Simulation summary

| Formula | Symmetry | Case | Functional | Remark | Volume [Å³ per atom] | experimental value |
|---|---|---|---|---|---|---|
| CdPb5S3Te3 | P3m1 | - | WC | - | 28.1 | - |
| bismuthinite (bismuth sulfide) | Pnma | at 2 GPa | PET-MAD-S 1.6+D3(BJ) (machine-learned potential) | - | 23.7 | Bi2S3 (Pnma) at ambient pressure: volume 25.36 Å³/atom (diffraction) |
| Sn2Cu4Sr | I4/mcm | -1.2% biaxial strain in the (001) plane | DFT-HSE06 | - | 18.6 | - |
| IrW | Cmmm | - | DFT-PBEsol | - | 14.9 | IrW (Pmma): volume 14.78 Å³/atom (diffraction) |
| TlAuSc2 | P4/mmm | - | r2SCAN+SOC | - | 21.0 | - |
| PbCu8 | I4/mmm | - | GFN1-xTB (tight binding) | - | 15.2 | - |
| AgNb3 | P4/nmm | - | HSE12 | - | 17.8 | - |
| cyclohexasulfur (sulfur) | - | +0.75% biaxial strain in the (0001) plane | PET-OMAD-S+D3(BJ) (machine-learned potential) | doubtful: it relaxed to a cell whose proportions differ from the given one's by over 8% | 20.1 | unstrained S (R-3): volume 23.56 Å³/atom (183 K, diffraction) |
| Sr2CdO3 | Immm | - | DFT-r2SCAN | - | 15.7 | - |
| Mo2Ru2Nb3 | R-3m | - | PET-OMat-S (machine-learned potential) | - | 16.2 | - |
| InWTiC | P6_3mc | - | DFT-PBEsol | - | 14.3 | - |
| HfBaAsPO8 | Cm | +1.6% biaxial strain in the (100) plane | DFT-PBEsol | - | 15.5 | - |
| Ag3Pt6Ir | P3m1 | - | MACE-MPA-0 (machine-learned potential) | - | 16.1 | - |
| In4AlN4As | R3m | - | SG4 | - | 16.4 | - |
| FeIrZn4 | C2/m | - | PET-OMat-S (machine-learned potential) | - | 13.8 | - |
| La2Zr2O7 (lanthanum zirconate) | Fd-3m | -2% biaxial strain in the (001) plane | DFT-HSE06 | - | 13.9 | unstrained La2Zr2O7 (Fd-3m): volume 14.35 Å³/atom (diffraction) |
| MgCa2Te3 | Immm | - | DFT-r2SCAN | - | 30.5 | - |
| Ni2B (dinickel boride) | P6_3/mmc | - | DFT-HSE06 | - | 9.1 | Ni2B (I4/mcm): volume 8.82 Å³/atom (diffraction) |
| B3N2P | Fmm2 | at 3 GPa | DFT (LDA) | - | 10.1 | - |
| Al3Ga3In2As8 | P3m1 | - | PET-OMat-S (machine-learned potential) | - | 25.1 | - |
| C13H10N4O5 | C2 | - | r2SCAN+D3(BJ)-ATM | - | 9.6 | volume 9.89 Å³/atom (120 K, diffraction) |
| TcMnF6 | Fm-3m | spins alternating (111) planes | DFT-PBEsol | doubtful: a missing or small moment may come from starting with too little spin, or none | 15.8 | - |
| Ga4Ag2YCa | Amm2 | -1.5% uniaxial strain along [100] | DFT-PBEsol | - | 18.9 | - |
| Sn3ZrTeS7 | Pm | - | r2SCAN+D3(BJ) | - | 24.5 | - |
| YP | Cmcm | - | DFT-r2SCAN | - | 22.5 | YP (Fm-3m): volume 22.57 Å³/atom (diffraction) |
| NiPt4Fe5 | P4/mmm | -0.75% uniaxial strain along [001] | DFT-PBEsol | - | 12.9 | - |
| ZnMg5Se3Te3 | P3m1 | +1.5% biaxial strain in the (11-20) plane | PET-MAD-S 1.6 (machine-learned potential) | - | 29.6 | - |
| Co3TaSi5 | Imm2 | - | GFN1-xTB (tight binding) | - | 14.2 | - |
| CuMn4V5 | P4/mmm | at 6 GPa | SevenNet-l3i5 (machine-learned potential) | - | 11.7 | - |
| TeBr | P-1 | - | PET-OMAD-S+D3(BJ) (machine-learned potential) | - | 29.0 | - |
| CdK2GeO4 | I-4 | - | DFT-PBEsol | - | 16.6 | - |
| Mg2BaSi2O7 | C2/c | +1% uniaxial strain along [100] | r2SCAN+D3(BJ)-ATM+SOC | - | 13.1 | unstrained Mg2BaSi2O7 (C2/c): volume 13.19 Å³/atom (diffraction) |